First-principles data

At the rev-vdW-DF2 level, AlSc2GaN4 in P2/m shows an average volume per atom of 10.2 Å3/atom. According to MACE-MPA-0 (machine-learned potential), VWGeSi3 in P4mm has an average volume per atom of 13.6 Å3/atom. At the r2SCAN+D3(BJ) level, PbZnTe2 in R3m shows an average volume per atom of 34.5 Å3/atom. At the r2SCAN+rVV10 level, thallium gallium diselenide in I4/mcm shows an average volume per atom of 25.9 Å3/atom. Measurements on it find a volume of 26.01 Å³/atom (diffraction). According to r²SCAN, BaCaSc8Ga10 in I4/mmm has an average volume per atom of 20.5 Å3/atom. At the r2SCAN+D3(BJ) level, Ru2AgAu3O10 in Pmm2 shows an average volume per atom of 14.5 Å3/atom. According to GGA-PBEsol, ZrNbAlC in P-6m2 has an average volume per atom of 15.5 Å3/atom. According to HSE, K2TlInAu4I8 in P222 has an average volume per atom of 41.5 Å3/atom.